| crystal | symmetry | case | functional | remark | result | measured |
|---|---|---|---|---|---|---|
| Ca3Mg | Pm-3m, no. 221 | - | LDA | - | average volume per atom 34.7 Å³/atom | - |
| SrCa2NAs | P4/mmm, no. 123 | - | r²SCAN | - | calculated energy gap 0.67 eV | - |
| delafossite PdCoO2 | R-3m, no. 166 | [0001] axis strained uniaxially by +0.5% | r²SCAN | - | uniaxial tensile stress (negative in compression) 2.542 GPa | - |
| Sm2ZnGa | P4/mmm | - | PET-OMat-S (machine-learned potential) | - | bulk modulus B0 55 GPa | - |
| BaLa2Pt | R3m, no. 160 | - | BEEF-vdW | - | heat of formation -0.54 eV per atom | - |
| HfTiCu | I4mm, no. 107 | [100] axis strained uniaxially by -3% | PBEsol | - | density of electronic states g(E) within roughly 0.2 eV on either side of the Fermi level 0.566 states/eV per atom; Fermi-surface average of vF 3.550 10⁵ m/s; E_strained − E_unstrained 6.827 meV atom⁻¹; uniaxial tensile stress (negative in compression) -4.605 GPa | - |
| ordered Cd0.4Zn0.6Se0.6Te0.4 | R3m, no. 160 | ε_biax = +1% in the (11-20) plane | PET-OMat-S (machine-learned potential) | without LO-TO splitting | highest Γ-point phonon frequency 213 1/cm | - |
| RbIO3 | Pmn21, no. 31 | in the CsIO3 lattice | PBEsol | - | calculated energy gap 2.76 eV | unstrained RbIO3 (R3m): optical gap = 4.0 eV (at an unstated temperature) |